First-principles data

corundum-type diindium trioxide [R3̄c], uniaxial ε_[0001] = +3%, ε_⊥ = 0
functional: DFT (PBEsol)
average nearest-neighbor distance: 2.148 Å
smallest first-neighbour distance of indium: 2.148 Å
longest In bond length in the first coordination shell: 2.273 Å

InAlO3 [R3c], +1% biaxial strain in the (11-20) plane, other dimensions held
functional: MACE-MPA-0+D3(BJ) (machine-learned potential)
strain energy E_s: 2.426 meV/atom
mean biaxial stress (tension positive): 3.683 GPa

EuPdNiAs₂ [P4/nmm], same cell size and shape as EuPdPtAs₂
functional: DFT (PBE)
maximum site-projected spin moment: 6.507 μB

HoPtBi [P4₂/mmc]
functional: DFT (PBEsol)
calculated density: 12.36 g/cm^3
average nearest-neighbor distance: 2.921 Å

In₃Al₂NP₄ [R3m]
functional: PET-OMat-S (machine-learned potential)
G_VRH: 37.52 GPa
modulus of elasticity (Hill average): 96.35 GPa
C11: 129.0 GPa
C12: 47.35 GPa
C13: 41.59 GPa
C33: 150.7 GPa

SrMn₂As₂ [P3̄m1], FM spin arrangement
functional: DFT-LDA
density of states N(E) averaged over approximately E_F ± 0.4 eV: 0.769 states/eV per atom
electron spin polarization in an energy window around E_F: 9.25 %
maximum site-projected spin moment: 1.865 μB
observed: SrMn2As2 (trigonal CaAl2Si2-type, P-3m1): ordered moment 3.6 μB (for Mn, neutron diffraction)

geikielite (magnesium titanium trioxide)
functional: r2SCAN+rVV10
formation energy from the elements: -3.3 eV/atom
observed: formation enthalpy -1572.6 kJ/mol, or -3.2598 eV/atom (trigonal, 298 K)

Eu₃Mo₂O₉ [R3̄c]
functional: PBE+U
formation energy from the elements: -2.7 eV/atom

cubic hafnium(IV) oxide
functional: WC
remark: doubtful: it includes the strain energy of another functional's geometry
formation energy from the elements: -3.6 eV/atom
observed: HfO2 (monoclinic, P21/c): formation enthalpy -1144.7 kJ/mol, or -3.9547 eV/atom (298 K)

TiCr₃O₆ [R3], under +1.5% shear between [11̄00] and [0001]
functional: DFT (PBE)
net magnetic moment μ: 0.2 μB per atom

ordered In₀.₂₅Ga₀.₇₅Se [P3m1]
functional: PET-OMAD-S+D3(BJ) (machine-learned potential)
remark: without LO-TO splitting
highest-frequency Γ mode without LO–TO splitting: 300 cm-1

Cd₃STe₂ [I4̄m2], (100) in-plane biaxial strain of +2%
functional: DFT (r2SCAN)
mean atomic volume: 32 Å^3/atom

wolfram [Im3̄m]
functional: DFT (PBEsol)
mean atomic volume: 16 Å^3/atom
observed: volume 15.85 Å³/atom (diffraction)

NiAs-type manganese monoselenide, (0001) in-plane biaxial strain of -1%
functional: DFT (PBEsol)
maximum site-projected spin moment: 3.756 μB
strain energy E_s: 1.122 meV/atom
mean biaxial stress (tension positive): -1.036 GPa

Si₃N₂O₃ [Cmc2₁], same cell size and shape as Ge₃N₂O₃
functional: DFT (PBEsol)
electron band mass: 0.47 m_0

10H-zinc monosulfide [P6₃mc], (101̄0) in-plane biaxial strain of +2%
functional: Stillinger-Weber (force field)
mean atomic volume: 20 Å^3/atom
observed: unstrained ZnS (10-layer polytype, P63mc): volume 19.76 Å³/atom (diffraction)

W4S7Se [Pm], -1.6% biaxial strain in the (001) plane
functional: DFT-LDA
calculated energy band gap: 0.8 eV

CuZnO₂ [Cm], at 12 GPa
functional: DFT (PBEsol)
mean atomic volume: 11 Å^3/atom

BaCdF₂Cl₂ [R3̄m], same cell size and shape as BaHgF₂Cl₂
functional: HSE06@PBE
calculated direct gap E_g,dir: 5.202 eV

ordered Sc₀.₅Al₀.₅N [P3m1], at 10 GPa
functional: DFT (PBEsol)
mean atomic volume: 11 Å^3/atom

TlAlPAs [Pmn2₁]
functional: PET-OMat-S (machine-learned potential)
mean atomic volume: 26 Å^3/atom

AlAgCu [Imma], same cell size and shape as MgAgCu
functional: rev-vdW-DF2
calculated energy band gap: 0.0 eV

Ni3SO6 [R3], spins ferromagnetic
functional: DFT (PBE)
net magnetic moment μ: 0.6 μB per atom

BaMoP₂O₈ [C2/m]
functional: LAK
net magnetic moment μ: 0.2 μB per atom

Sc₅InN₆ [Cmmm]
functional: MACE-MPA-0 (machine-learned potential)
min. optical phonon freq. at Γ (imag. as negative): 152.3 cm-1

ordered Al₀.₂₅Ga₀.₇₅P [P4̄3m], (001) in-plane biaxial strain of -3%
functional: PET-OMAD-S (machine-learned potential)
strain energy E_s: 14.36 meV/atom
mean biaxial stress (tension positive): -3.934 GPa

C15 HfV₂, (001) in-plane biaxial strain of +1%
functional: DFT (PBEsol)
mean atomic volume: 16 Å^3/atom
observed: unstrained HfV2 (Fd-3m): volume 16.80 Å³/atom (diffraction)

Cs₂PbGeCl₆ [P4/mmm]
functional: HSE03
calculated energy band gap: 1.9 eV

Nb₃VC₄ [Pm3̄m]
functional: DFT (PBEsol)
min. optical phonon freq. at Γ (imag. as negative): 202.3 cm-1

Pb₂HfSnO₆ [I4mm], same cell size and shape as Pb₂HfTiO₆
functional: DFT (r2SCAN)
m_h* (harmonic average over directions): 0.601 m_0

hexagonal gallium monophosphide
functional: DFT (PBEsol)
energy difference ΔE with respect to the zincblende phase: 8.76 meV/atom

KInF4 [I4/mcm]
functional: DFT (PBE)
mean atomic volume: 15 Å^3/atom